Computed values

| Formula | Symmetry | System | Method | Remark | Result | lab value |
|---|---|---|---|---|---|---|
| ordered Ga0.25Al0.75As | R3m | - | PET-OMAD-S (machine-learned potential) | - | Hill shear modulus 36.32 GPa; Hill-averaged Young's modulus 92.19 GPa; second-order elastic constant C11 122.9 GPa; second-order elastic constant C12 42.68 GPa; second-order elastic constant C13 34.23 GPa; second-order elastic constant C33 130.5 GPa | - |
| MoPt2-type VPt2 | Immm | - | r2SCAN+rVV10 | doubtful: it includes the strain energy of another functional's geometry | heat of formation -0.60 eV atom⁻¹ | formation enthalpy = -111.6 kJ/mol (direct synthesis calorimetry at 1473 K) |
| Ag3Cu3Sn2 | P-6m2 | - | DFT-PBEsol | - | softest optical mode frequency at q = 0 (negative if unstable) 57.60 cm^-1 | - |
| beta1-Cu3Al | Fm-3m | +2.4% biaxial strain in the (001) plane | PET-OMat-S (machine-learned potential) | without LO-TO splitting | ω_max(Γ) 281 cm^-1 | - |